{"formula": "Pt3In8Ga", "sg": "Pm-3m", "xc": "HSE06 hybrid DFT", "calculated Eg [eV]": 0.00}
{"formula": "KBiSSe", "sg": "R3m", "case": "(11-20)-oriented surface, 8.3 Å slab", "xc": "DFT (PBEsol)", "surface energy γ [J m⁻²]": 0.36}
{"formula": "Ba2GeO2Te2", "sg": "P21/m", "case": "(010) surface, 12.8 Å film", "xc": "HSE03", "calculated lowest direct band-gap energy E_dir [eV]": 1.957}
{"formula": "ilmenite NiTiO3", "sg": "R-3", "case": "Ta substituting for Ni, 1 in 8", "xc": "r2SCAN+rVV10", "remark": "not the ground state", "cell spin magnetic moment [μB]": 11, "maximum site-projected spin moment [μB]": 1.598}
{"formula": "Sc2Se3", "sg": "R-3c", "xc": "OFR2", "harmonic mean of the directional hole effective masses [m0]": 0.335}
{"formula": "Ag4Zn5", "sg": "I4/mmm", "xc": "r2SCAN meta-GGA", "lattice constant a [Å]": 8.280, "unit-cell edge length c [Å]": 4.052}
{"formula": "SrMgAgAl2", "sg": "Imm2", "case": "neutral vacancy on the strontium sublattice (VSr), 25-atom simulation cell", "xc": "HSE06 hybrid DFT", "D(E) averaged from about 0.4 eV below to about 0.4 eV above EF [states/eV per atom]": 0.427}
{"formula": "NbW5Ga2", "sg": "P-4m2", "xc": "LAK", "remark": "doubtful: it includes the strain energy of another functional's geometry", "formation energy [eV/atom]": -0.01}
{"formula": "Hg2SiTe4", "sg": "I-42m", "xc": "HSE06 hybrid DFT", "calculated Eg [eV]": 1.41}
{"formula": "RbCuCl3", "sg": "I4/mmm", "xc": "r2SCAN+D4", "remark": "doubtful: the cells may be in different spin or electronic states, so their differences needn't come from the stated change", "calculated largest Eg near the Fermi energy [eV]": 2.946}
{"formula": "Sn5Se4", "sg": "P21/c", "case": "neutral vacancy on the tin sublattice (VSn) (next to 3 Se and 3 Sn), 36-atom simulation cell, Sn-rich chemical potentials", "xc": "rVV10", "remark": "doubtful: it includes the strain energy of another functional's geometry", "defect formation energy [eV]": 0.64}
{"formula": "Ta2W2Mo", "sg": "R-3m", "xc": "EAM (force field)", "modulus of rigidity (Hill average) [GPa]": 109.7, "Young's modulus E in the Hill approximation [GPa]": 287.0, "elastic modulus C11 [GPa]": 402.4, "elastic modulus C12 [GPa]": 179.3, "elastic modulus C13 [GPa]": 169.1, "elastic modulus C33 [GPa]": 406.1}
{"formula": "YRh2Zn3", "sg": "P6/mmm", "case": "Li substituting for Zn, 1 in 18", "xc": "DFT (PBEsol)", "D(E) averaged from about 0.4 eV below to about 0.4 eV above EF [states/eV per atom]": 0.654}
{"formula": "ZrTi4Co", "sg": "P4/mmm", "case": "(110) surface, 8.4 Å film", "xc": "PBEsol+DMFT", "maximum dynamically screened moment of a d shell in the paramagnetic state [μB]": 0.295, "largest instantaneous d-shell magnetic moment [μB]": 1.721, "ratio of the quasiparticle effective mass to the band mass": 1.234}
{"formula": "Ti2RuNiSb2", "sg": "I-42d", "xc": "r2SCAN+rVV10", "average electron effective mass [m0]": 0.98}
{"formula": "Y4Ge2N", "sg": "I4/mmm", "case": "As substituting for Ge, 1 in 10", "xc": "DFT-LDA", "D(E) averaged from about 0.4 eV below to about 0.4 eV above EF [states/eV per atom]": 0.621}
{"formula": "Y2ScZn", "sg": "P4mm", "case": "(110)-oriented surface, 9.7 Å slab", "xc": "r2SCAN meta-GGA", "surface energy γ [J m⁻²]": 1.07}
{"formula": "Pd5SnSi", "sg": "P4/mmm", "case": "germanium incorporated on the silicon sublattice (GeSi), substituted fraction x = 1/4", "xc": "PET-OMat-S (machine-learned potential)", "energy of substitution [eV]": 0.65}
{"formula": "TaCo2Al5", "sg": "I4/mmm", "case": "(100)-oriented surface, 7.8 Å slab", "xc": "r2SCAN meta-GGA", "surface energy γ [J m⁻²]": 2.34}
{"formula": "MnFeAl2", "sg": "Fm-3m", "case": "(110) surface, 4.1 Å film", "xc": "PBEsol+DMFT", "maximum dynamically screened moment of a d shell in the paramagnetic state [μB]": 3.068, "largest instantaneous d-shell magnetic moment [μB]": 3.303}
{"formula": "CaCoMnGe2", "sg": "I-4m2", "case": "neutral vacancy on the cobalt sublattice (VCo), 25-atom supercell, referenced to the pure elements", "xc": "DFT-LDA", "remark": "doubtful: it includes the strain energy of another functional's geometry", "defect formation energy [eV]": 1.24}
{"formula": "CaPdAlSi2", "sg": "I-4m2", "case": "neutral vacancy on the palladium sublattice (VPd), 45-atom supercell, referenced to the pure elements", "xc": "HSE06 hybrid DFT", "remark": "doubtful: it includes the strain energy of another functional's geometry", "defect formation energy [eV]": 2.67}
{"formula": "Ba2LaRuO6", "sg": "R-3", "xc": "TASK", "remark": "not the ground state", "maximum site-projected spin moment [μB]": 2.190, "measured": "Ba2LaRuO6 (P-1): ordered moment 1.96 μB (powder, for Ru, neutron diffraction)"}
{"formula": "MgLa2Zn4Si3", "sg": "P-4m2", "xc": "OFR2", "formation energy [eV/atom]": -0.45}
{"formula": "MgTiFe4", "sg": "F-43m", "case": "zinc incorporated on the magnesium sublattice (ZnMg), substituted fraction x = 1/4", "xc": "r2SCAN+rVV10", "remark": "doubtful", "D(E) averaged from about 0.4 eV below to about 0.4 eV above EF [states/eV per atom]": 0.779, "spin polarization near EF [%]": -46.93, "cell spin magnetic moment [μB]": 30.23, "maximum site-projected spin moment [μB]": 2.517}
{"formula": "Ta2NbP", "case": "(010) film, about 14 Å thick (on the ordered crystal's own axes), with Mo for the outermost Nb", "xc": "GAM", "work function Φ [eV]": 4.48}
{"formula": "TiClI2", "sg": "Cmcm", "case": "neutral Cl vacancy, 32-atom cell, from the pure elements", "xc": "MACE-MPA-0+D3(BJ) (machine-learned potential)", "defect formation energy [eV]": 3.34}
{"formula": "NbW2Mo3Co7", "sg": "R3m", "case": "neutral cobalt-on-niobium antisite (CoNb), 52-atom supercell, referenced to the pure elements", "xc": "r2SCAN meta-GGA", "defect formation energy [eV]": 0.28}
{"formula": "VTa2NbC4", "sg": "I-4m2", "case": "neutral vanadium-on-tantalum antisite (site 1 of 2), 32-atom supercell, referenced to the pure elements", "xc": "HSE06 hybrid DFT", "remark": "doubtful: it includes the strain energy of another functional's geometry", "defect formation energy [eV]": 0.59}
{"formula": "Sr2HfTiO6", "sg": "I4/m", "xc": "HSE06 hybrid DFT", "V/N [Å³ per atom]": 12.7}
{"formula": "Zn4SSe3", "sg": "Cm", "case": "(010) surface, 9.8 Å film", "xc": "BEEF-vdW", "remark": "doubtful: it includes the strain energy of another functional's geometry", "surface energy γ [J m⁻²]": 0.39}
{"formula": "tetragonal rutile VO2", "xc": "LAK", "D(E) averaged from about 0.4 eV below to about 0.4 eV above EF [states/eV per atom]": 0.434, "spin polarization near EF [%]": 99.87, "maximum site-projected spin moment [μB]": 1.122}